Calculated properties

Calculations on Mn4 N1 (space group Pm-3m) (biaxial ε_∥ = +3%, (110) plane) with HSE06 yield a near-Fermi-level density of states (DOS, window half-width ≈ 0.2 eV) of 0.456 states/eV per atom, a spin polarization near the Fermi level of -40.21 % and a largest local magnetic moment (spin contribution) of 3.965 μB. When unstrained Mn4 N1 (Pm-3m) is measured, the ordered moment is 4 μB (for Mn, corner site, approximate). With r2SCAN+rVV10, we obtain for WCu4 (space group I4/m) a near-Fermi-level density of states (DOS, window half-width ≈ 0.2 eV) of 0.635 states/eV per atom. Calculations on Pd5NiGe4 (space group Pm) with HSE12s yield a near-Fermi-level density of states (DOS, window half-width ≈ 0.2 eV) of 0.145 states/eV per atom. With M11-L, we obtain for Nb1 Se2 Te4 Zr2 (space group P3m1) a near-Fermi-level density of states (DOS, window half-width ≈ 0.2 eV) of 0.428 states/eV per atom. Calculations on InS (space group Pm-3m) with HSE12s yield a near-Fermi-level density of states (DOS, window half-width ≈ 0.2 eV) of 0.220 states/eV per atom and a Fermi-surface average of v_F of 12.05 10⁵ m/s. With TM, we obtain for Mn3Cu2Zn3 (space group Immm) a near-Fermi-level density of states (DOS, window half-width ≈ 0.2 eV) of 0.686 states/eV per atom, a spin polarization near the Fermi level of -48.74 % and a largest local magnetic moment (spin contribution) of 3.517 μB. With HSE06, we obtain for Au2 Cu2 In3 (space group C2/m) a near-Fermi-level density of states (DOS, window half-width ≈ 0.2 eV) of 0.273 states/eV per atom. Calculations on Cu1 Sn1 Sr1 (space group P63/mmc) with r2SCAN yield a near-Fermi-level density of states (DOS, window half-width ≈ 0.2 eV) of 0.805 states/eV per atom. Calculations on Co1 Mn3 (space group P4/nmm) with PBEsol+SOC (remark: doubtful: the run may have ended in a false, metastable or unconverged electronic or spin state) yield a near-Fermi-level density of states (DOS, window half-width ≈ 0.2 eV) of 1.462 states/eV per atom and a largest local magnetic moment (spin contribution) of 0.003 μB. Calculations on half-Heusler NiMnSb (space group F-43m) (+2.25% biaxial strain in the (001) plane) with r2SCAN yield a near-Fermi-level density of states (DOS, window half-width ≈ 0.2 eV) of 0.279 states/eV per atom, a Fermi-surface average of v_F of 7.809 10⁵ m/s, a spin polarization near the Fermi level of 59.44 % and a largest local magnetic moment (spin contribution) of 3.927 μB. As measured, unstrained NiMnSb (F-43m) has an ordered moment of 3.79 μB (for Mn, at 15 K, by polarised neutron scattering). With PBEsol, we obtain for Ag2 In1 Sb1 Se4 (space group I-4m2) (+1% biaxial strain in (001), no Poisson relaxation) a near-Fermi-level density of states (DOS, window half-width ≈ 0.2 eV) of 0.276 states/eV per atom, an elastic strain energy of 2.432 meV per atom and a mean biaxial stress (tension positive) of 1.745 GPa. With r2SCAN, we obtain for Cu1 In3 La4 (space group P4/mmm) a near-Fermi-level density of states (DOS, window half-width ≈ 0.2 eV) of 0.820 states/eV per atom. With r2SCAN, we obtain for Ba2 Ca1 Nb1 Se6 (space group C2/m) a near-Fermi-level density of states (DOS, window half-width ≈ 0.2 eV) of 0.399 states/eV per atom. With HSE06, we obtain for Al2 Mo1 Ti3 (space group P4/mmm) (pressure: 8 GPa) (remark: doubtful: the run may have ended in a false, metastable or unconverged electronic or spin state) a near-Fermi-level density of states (DOS, window half-width ≈ 0.2 eV) of 0.348 states/eV per atom. With r2SCAN, we obtain for Ir2 Mn1 Zn5 (space group I4/mmm) a near-Fermi-level density of states (DOS, window half-width ≈ 0.2 eV) of 0.356 states/eV per atom, a spin polarization near the Fermi level of -15.60 % and a largest local magnetic moment (spin contribution) of 3.683 μB. Calculations on Fe1 Mn3 Pt4 (space group P4/mmm) with TASK (remark: not the ground state) yield a near-Fermi-level density of states (DOS, window half-width ≈ 0.2 eV) of 0.351 states/eV per atom, a spin polarization near the Fermi level of -38.21 % and a largest local magnetic moment (spin contribution) of 4.196 μB. With LAK, we obtain for C5 Nb4 Si1 (space group R3m) (with the lattice vectors of Ge4SiC5) a near-Fermi-level density of states (DOS, window half-width ≈ 0.2 eV) of 0.560 states/eV per atom. Calculations on Pd3Se2 (space group R32) with rev-vdW-DF2 yield a near-Fermi-level density of states (DOS, window half-width ≈ 0.2 eV) of 0.401 states/eV per atom, a modulus of rigidity (Hill average) of 29.62 GPa, a polycrystalline Young's modulus (Hill) of 80.53 GPa, a C11 of 147.2 GPa, a C12 of 98.29 GPa and a C13 of 56.80 GPa. With LDA, we obtain for Ce2Pt4ZnAl3 (space group P-4m2) (on the lattice of Ce2Pt4ZnSn3) a near-Fermi-level density of states (DOS, window half-width ≈ 0.2 eV) of 2.418 states/eV per atom, a spin polarization near the Fermi level of 62.33 % and a largest local magnetic moment (spin contribution) of 0.801 μB. With mBEEF, we obtain for B2 Fe1 W2 (space group P4/mbm) (+1% axial strain in the [001] direction) a near-Fermi-level density of states (DOS, window half-width ≈ 0.2 eV) of 0.405 states/eV per atom, a spin polarization near the Fermi level of -18.38 % and a largest local magnetic moment (spin contribution) of 1.863 μB. With LDA, we obtain for Ga5 N2 P1 Sb2 (space group R3m) a near-Fermi-level density of states (DOS, window half-width ≈ 0.2 eV) of 0.157 states/eV per atom. Calculations on TiSiP (space group P4/nmm) (+1.5% uniaxial strain along [110]) with PBEsol yield a near-Fermi-level density of states (DOS, window half-width ≈ 0.2 eV) of 0.362 states/eV per atom, an elastic strain energy of 3.237 meV per atom and a uniaxial stress (tension positive) of 4.845 GPa. With MS-B86bl, we obtain for Pt3Ni (space group P4/mmm) (+1.6% uniaxial strain along [001], other dimensions held) a near-Fermi-level density of states (DOS, window half-width ≈ 0.2 eV) of 0.949 states/eV per atom, a Fermi-surface average of v_F of 4.391 10⁵ m/s, a spin polarization near the Fermi level of -10.12 %, a largest local magnetic moment (spin contribution) of 1.053 μB, an elastic strain energy of 3.500 meV per atom and a uniaxial stress (tension positive) of 5.361 GPa. Calculations on MgZr3N4 (space group I4/mmm) with N12 yield a near-Fermi-level density of states (DOS, window half-width ≈ 0.2 eV) of 0.220 states/eV per atom. Calculations on Al3 Co1 Ni2 (space group P-3m1) with r2SCAN yield a near-Fermi-level density of states (DOS, window half-width ≈ 0.2 eV) of 0.644 states/eV per atom, a modulus of rigidity (Hill average) of 68.27 GPa, a polycrystalline Young's modulus (Hill) of 182.1 GPa, a C11 of 333.9 GPa, a C12 of 127.6 GPa and a C13 of 87.02 GPa. With LDA (VWN), we obtain for Ga1 Mg2 N1 (space group R-3m) a near-Fermi-level density of states (DOS, window half-width ≈ 0.2 eV) of 0.266 states/eV per atom and a Fermi-surface average of v_F of 5.868 10⁵ m/s. Calculations on Pd1 Rh4 Si2 (space group R-3m) with PBEsol yield a near-Fermi-level density of states (DOS, window half-width ≈ 0.2 eV) of 0.619 states/eV per atom, a modulus of rigidity (Hill average) of 46.53 GPa, a polycrystalline Young's modulus (Hill) of 130.5 GPa, a C11 of 301.6 GPa, a C12 of 254.7 GPa and a C13 of 183.5 GPa. Calculations on Bi1 Lu1 O2 (space group R-3m) (+0.75% axial strain in the [0001] direction) with PBEsol yield a near-Fermi-level density of states (DOS, window half-width ≈ 0.2 eV) of 0.132 states/eV per atom, an elastic strain energy of 0.651 meV per atom and a uniaxial stress (tension positive) of 1.789 GPa. Calculations on Ba1 Si1 Zn1 (space group P63/mmc) (biaxial ε_∥ = +2.4%, (10-10) plane) with MVS yield a near-Fermi-level density of states (DOS, window half-width ≈ 0.2 eV) of 0.215 states/eV per atom. With AM05, we obtain for Co3 W1 (space group Pm-3n) (AFM stacking of FM (111) layers) a near-Fermi-level density of states (DOS, window half-width ≈ 0.2 eV) of 1.220 states/eV per atom and a largest local magnetic moment (spin contribution) of 0.000 μB. Calculations on CoPd7 (space group Fm-3m) with r2SCAN yield a near-Fermi-level density of states (DOS, window half-width ≈ 0.2 eV) of 0.958 states/eV per atom, a spin polarization near the Fermi level of -52.01 % and a largest local magnetic moment (spin contribution) of 2.380 μB. With r2SCAN, we obtain for Cd3 La2 Pt3 (space group Amm2) a near-Fermi-level density of states (DOS, window half-width ≈ 0.2 eV) of 0.552 states/eV per atom.